Computed values

HSE06 predicts that AlGeO3 in P-31m has a theoretical minimum direct band gap of 5.04 eV, a theoretical energy gap including spin-orbit interaction of 5.04 eV, a volumetric mass density of 4.21 g cm⁻³ and a formation energy with respect to competing phases of 6 meV per atom.

In experiments on HfSe2 (P-3m1), the smallest direct gap is 2.02 eV (1T, reflectivity). HSE06 gives 1T-HfSe2 in P-3m1 a theoretical minimum direct band gap of 2.26 eV.